Calculations on Ag3CdI3 (C2/m) with r2SCAN+rVV10 yield an E_form of -0.1 eV per atom. Calculations on Au1 Sn3 Tl2 (Cm, no. 8) with r2SCAN yield an E_form of 0.0 eV per atom. Calculations on Ag1 B1 Hg2 S4 (Pmn2₁, no. 31) with r2SCAN yield an E_form of -0.3 eV per atom. Calculations on delta-NiIn with r2SCAN yield an E_form of -0.1 eV per atom. Measurements on NiIn (P6/mmm) find a formation enthalpy of -47.35 kJ/mol (298.15 K, experimental value quoted from Schmid).